Computed values

CHGNet 0.3.0 (machine-learned potential) predicts that Ga3AlO6 (Cm) (+3% uniaxial strain along [001], other dimensions held) has an energy relative to the unstrained cell of 7.271 meV/atom and a uniaxial stress, positive in tension of 7.103 GPa.
GW (G0W0 from PBE) predicts that epsilon-FeSi (P213) (+2% biaxial strain in the (111) plane) (remark: doubtful: the step to a band edge, which was taken from another method's bands, may not hold here) has a theoretical band gap of 0.25 eV. Measurements on unstrained FeSi (cubic, P213) find a band gap of 0.06 eV (approximate, below 100 K; gap closes at higher temperature).
HSE06@PBE predicts that ordered Ga0.25Al0.75As (Amm2, #38) has a theoretical smallest direct gap of 1.871 eV. As measured, Ga0.25Al0.75As (alloy, F-43m) has a smallest direct gap of 2.42 eV (300 K, Schottky barrier photoresponse).
LDA gives Ru3Ag (Cmmm) a density of states within about 0.2 eV of the Fermi level of 1.334 states/eV per atom and a mean Fermi velocity of 3.563 10⁵ m/s.
vdW-DF-cx predicts that Li3Hg intermetallic (Pm-3m, #221) has a density of states within about 0.2 eV of the Fermi level of 0.372 states/eV per atom and a mean Fermi velocity of 8.199 10⁵ m/s.
GGA-PBEsol gives ordered In0.5Ga0.25Al0.25N (Aem2, #39) (remark: doubtful: it relaxed to a cell whose proportions differ from the given one's by over 8%) a volume of 13.0 Å³/atom.
MACE-MPA-0 (machine-learned potential) gives the cobalt sulfide Co9S8 (Fm-3m, #225) (+0.75% biaxial strain parallel to (110)) a volume of 14.0 Å³/atom. Measurements on unstrained Co9S8 (Fm-3m) find a volume of 14.39 Å³/atom (diffraction).
PET-OMat-S (machine-learned potential) gives TaVFe2 intermetallic (P4/mmm, #123) a formation energy of -0.14 eV/atom.
GGA-PBE predicts that SrHfSb6 (Cm) (at 6 GPa) has a theoretical band gap of 0.00 eV.
GGA-PBEsol predicts that rhombohedral LiNbO3 (R3c, #161) (under 1.5 GPa) has a lowest optical phonon at the zone centre (negative if imaginary) of 151.3 cm⁻¹.
PBE+U predicts that BaCr2P2O10 (Fddd, #70) has a net magnetic moment of 0.27 μB/atom.
PBE+U gives the cesium potassium cobalt fluoride Cs2KCo2F9 (P6_3/mmc, #194) a formation energy of -2.64 eV/atom.
PET-OMAD-S (machine-learned potential) predicts that 8H-ZnS (uniaxially strained by +4.5% along [0001]) has a volume of 19.7 Å³/atom. Experiment gives unstrained ZnS (8-layer polytype, P63mc) a volume of 19.71 Å³/atom (diffraction).
MACE-MPA-0+D3(BJ) (machine-learned potential) gives B20 RuGe (+0.75% biaxial strain parallel to (001)) (remark: without LO-TO splitting) a highest zone-center phonon frequency of 289 cm-1.
MACE-MPA-0 (machine-learned potential) gives CTiO4 (I4_1/amd, #141) (remark: without LO-TO splitting) a highest zone-center phonon frequency of 959 cm-1.
LDA predicts that ScGe2SbTe5 (P3m1) has a theoretical band gap of 0.42 eV.